triclinic SbBO3 (space group P-1), atomically thin sheet, 4 layers by DFT-LDA => CBM depth below vacuum 3.08 eV
Ti4AlC2S (space group P-6m2), neutral Ti vacancy (site 1 of 2), 32-atom cell, from the pure elements by OFR2 (remark: doubtful: it includes the strain energy of another functional's geometry) => defect formation energy 4.68 eV
(100)-oriented tetragonal CaPt2GeSi surface (space group P4/nmm), 8.5 Å film by PET-OMAD-S (machine-learned potential) => surface energy σ 0.95 J m-2
(10-10)-oriented delafossite AgAlO2 surface (space group R-3m), 5.0 Å film by r²SCAN => work function φ 4.95 eV
hexagonal strontium zinc aluminum silicide (Sr4Zn2AlSi5) (space group P-6m2), substitutional Ag on the Zn site (Ag_{Zn}), 1 in 6 by r2SCAN+SOC (remark: doubtful: it includes the strain energy of another functional's geometry) => substitutional energy 0.37 eV
Sc5C (space group R-3m) by HISS => density of states N(E) averaged over approximately EF ± 0.4 eV 0.853 states/eV per atom
W5Mo4 (space group C2/m), (100) surface, 14.1 Å film by EAM (force field) => surface energy σ 2.91 J m-2
stannite-type Cu2ZnSnSe4, substitutional Li on the Cu site (Li_{Cu}), 1 in 10 by HSE => computed max. energy gap near EF 0.791 eV, computed E_LUMO − E_HOMO 0.791 eV; vs lab value: undoped Cu2ZnSnSe4 (tetragonal (kesterite or stannite), I-4): band gap 0.93 eV (300 K, spectroscopic ellipsometry)
cubic TiS2 by r2SCANh => computed max. energy gap near EF 0.282 eV, computed E_LUMO − E_HOMO 0.282 eV; vs lab value: TiS2 (CdI2 type, P-3m1): band gap 0.3 eV (single crystal)
cubic magnesium zirconium oxide (MgZr3O) (space group Pm-3m), substitutional B on the O site (B_{O}), 1 in 8 by SOGGA => substitutional energy 4.24 eV
(101)-oriented tetragonal intermetallic Hf4NiSn surface (space group P4/mcc), 8.4 Å film by GGA-PBEsol => computed bandgap 0.00 eV
CoNi3Cu4 (space group P4mm), neutral Cu-on-Co antisite, 32-atom cell by r²SCAN => density of states N(E) averaged over approximately EF ± 0.4 eV 0.720 states/eV per atom, DOS spin polarization near EF -57.10 %, net spin magnetisation per cell 12.67 μB, max. atomic spin moment ms 2.073 μB
Ca5Pb3 (space group P63/mcm), (10-11) surface, 5.2 Å film by r²SCAN => work function φ 2.98 eV
tetragonal yttrium nickel copper phosphide (Y2Ni4CuP3) (space group P-4m2), neutral Cu-site vacancy (V_{Cu}), 40-atom cell, from the pure elements by HSE (remark: doubtful: it includes the strain energy of another functional's geometry) => defect formation energy -0.61 eV
tetragonal calcium palladium phosphide (CaPd4P2) (space group P42/mnm), substitutional La on the Ca site (La_{Ca}), 12.5% La by MS-B86bl => density of states N(E) averaged over approximately EF ± 0.4 eV 0.507 states/eV per atom
Ga3PAs2 (space group Cc), (010) surface, 11.8 Å film by PBEsol+D3(BJ) => VBM depth below vacuum 5.04 eV